Calculations on MoTiSi₄ [Amm2, #38] with DFT (PBE) (remark: doubtful: it includes the strain energy of another functional's geometry) yield a ΔHf of -0.32 eV per atom.
Calculations on InAgSe₂ [R3̄m, #166] with DFT-LDA yield a ΔHf of -0.33 eV per atom. Experimentally, InAgSe2 (I-42d) has a formation enthalpy of -241.8 kJ/mol.
Calculations on TiZrO4 [Cmmm] with MACE-MPA-0 (machine-learned potential) yield a ΔHf of -3.29 eV per atom. In experiments on TiZrO4 (orthorhombic alpha-PbO2 type, disordered, Pbcn), the formation enthalpy is -2015 kJ/mol, or -3.481 eV/atom (powder, 298 K, oxide-melt solution calorimetry with tabulated oxide enthalpies).
Calculations on SnPbZn₂Li₄ [R3̄m, #166] with DFT (PBE) yield a ΔHf of -0.24 eV per atom.